DFT results

We ran DFT (r2SCAN) on Cs2Sn2O3 [Pmmn, orthorhombic] and found that its density is 4.96 g/cc, its ΔE vs. competing phases is 12 meV per atom and its cohesive energy per atom is 3.91 eV per atom. Experiment gives Cs2Sn2O3 (orthorhombic, Pnma) a density of 4.84 g/cm³. When Ti7InH4 [P4/mmm, tetragonal] is calculated with r2SCAN with the coupling to phonons, the electronic specific heat coefficient γ calculated with r2SCAN is 19.50 mJ/(mol K²). We ran phonons alone in r2SCAN, at 300 K on BaIn4 [I4/mmm] and found that its electron MFP at 300 K from r²SCAN is 11.6 nm. When NbRu3C [Pm-3m] is calculated with r2SCAN, from the optical spectrum, the plasma frequency ωp of the free electrons is 4.28 eV. When Sb2SeCl [R-3m, rhombohedral] is calculated with r2SCAN+rVV10, the magnetic moment is 0.0 μB per atom. We ran r2SCAN+rVV10 on BaPbF6 [C2/m, monoclinic] and found that its formation energy is -3.0 eV per atom. We ran DFT (r2SCAN) on Li2MoRuAl4 [Cmmm, orthorhombic] and found that its density is 4.75 g/cc, its cohesive energy per atom is 3.95 eV per atom and its D(EF) is 0.16 per eV per atom. We ran DFT (r2SCAN) on NiF3 [R-3, rhombohedral] and found that its volume per atom is 11 Å3/atom. When B2S3 [P63/mcm, hexagonal] (gap: HSE06, wavelength: 589, thickness: 500) is calculated with r2SCAN with independent particles and HSE06's gap, where absorption reaches 1 per μm (remark: by direct transitions alone, 0.33 eV above the indirect gap), the E(α = 1 μm⁻¹) is 2.27 eV. When TiOF2 [Pm] is calculated with hybrid DFT (HSE06), the volume per atom is 14 Å3/atom. When NaBC4O8 [I-42m] is calculated with DFT (r2SCAN), the volume per atom is 12 Å3/atom. As measured, NaBC4O8 (Cmcm) has a volume of 11.74 Å³/atom (295 K, diffraction). When NaHg2TaF8 [P2/m, monoclinic] is calculated with hybrid DFT (HSE06), the volume per atom is 21 Å3/atom. When MgGaF3 [R3m] is calculated with DFT (r2SCAN), the density is 3.89 g/cc and the cohesive energy per atom is 4.32 eV per atom. We ran DFT (r2SCAN) on TlBi [Pm-3m, cubic] and found that its hyperbolic window width ΔE is 0.00 eV, its CIELAB chroma is 8, its lightness L* is 87, its CIE a* is -7, its CIELAB b* is 5 and its minimum plasma energy over polarizations is 8.36 eV. When CaTh(AsO4)2 [I-4m2] is calculated with DFT (r2SCAN), the magnetic moment is 0.0 μB per atom. We ran DFT (PBEsol) on SrRhH3 [Pm-3m, cubic] and found that its logarithmic average phonon frequency ω_log is 73.3 meV and its twice the first moment of the Eliashberg function α²F(ω) is 1932 meV². We ran DFT (r2SCAN) on rhombohedral NaAsF6 [R-3] and found that its total (electronic + ionic) dielectric constant is 4. When Sr2MgGe2 [P4/mbm, tetragonal] (compare: mixture) is calculated with BEEF-vdW against the same mixture, the E(compound) − E(competing-phase mixture) in BEEF-vdW is 106 meV per atom. We ran r2SCAN+rVV10 on RbMgCl3 [P63/mmc, hexagonal] and found that its density is 2.79 g/cc, its ΔE vs. competing phases is 5 meV per atom and its cohesive energy per atom is 3.62 eV per atom. In the lab, RbMgCl3 (6H, P63/mmc) shows a density of 2.77 g/cm³ (single crystal). We ran DFT (r2SCAN) on L12 NbZn3 [Pm-3m, cubic] and found that its magnetic moment is 0.0 μB per atom. We ran r2SCAN+rVV10 on NiO2 [Pnnm] and found that its density is 5.94 g/cc, its cohesive energy per atom is 4.39 eV per atom and its D(EF) is 0.20 per eV per atom. When Cs6PtO2 [P-31m, trigonal] is calculated with r2SCAN+rVV10, the volume per atom is 37 Å3/atom. We ran hybrid DFT (HSE06) on SnIBr [Pnma, orthorhombic] and found that its computed minimum direct band gap is 3.07 eV. We ran DFT (PBEsol) on Y2ThIrBr3 [P21/m, monoclinic] and found that its current spin polarization (I_maj − I_min)/(I_maj + I_min) is 0.0 % and its ratio of the highest to the intermediate plasma energy ħω_p is 2.4. When AgBe2AlS4 [R3m, rhombohedral] is calculated with a learned potential, harmonic, on a structure that the potential relaxed and DFT didn't, the minimum optical mode frequency at Γ from a machine-learning force field (MLFF, imaginary modes negative) is -30 1/cm, the highest zone-centre mode wavenumber from an ML force field neglecting LO/TO splitting is 659 1/cm, the lowest cell-doubling zone-boundary phonon frequency (MLIP, imaginary modes shown as negative) is -28 1/cm, the most negative phonon frequency (MLIP, 0 if no imaginary modes) is -30 1/cm and the highest phonon frequency from a machine-learned interatomic potential is 688 1/cm. We ran hybrid DFT (HSE06) on SnI [R-3m, rhombohedral] and found that its computed electronic band gap is 0.1 eV. We ran DFT (PBEsol) on Ca2Rh3Sb [R-3m, rhombohedral] and found that its logarithmic average phonon frequency ω_log is 13.2 meV, its London magnetic penetration depth of the defect-free crystal is 69 nm, its ξ_clean is 2572 nm and its twice the first moment of the Eliashberg function α²F(ω) is 79 meV². We ran DFT (r2SCAN) on Ni2InSb [P-6m2, hexagonal] and found that its volume per atom is 17 Å3/atom. We ran r2SCAN+D4 on GeWO4 [P2/c, monoclinic] and found that its volume per atom is 14 Å3/atom. We ran DFT (r2SCAN) on Be2TiO4 [I-42d, tetragonal] and found that its density is 3.57 g/cc, its ΔE vs. competing phases is 140 meV per atom and its cohesive energy per atom is 6.37 eV per atom. We ran G0W0 with the Bethe-Salpeter equation (from r2SCAN) on NaPdPCl6 [P1] and found that its computed optical energy gap from BSE on top of G0W0 is 2.17 eV, its lowest G₀W₀-BSE excitation energy at Q = 0 is 2.25 eV and its lowest singlet exciton binding energy based on G0W0 quasiparticle energies is 2.10 eV. When ordered AlI1.5Br1.5 [P31m, trigonal] is calculated with hybrid DFT (HSE06), the computed minimum direct band gap is 3.04 eV.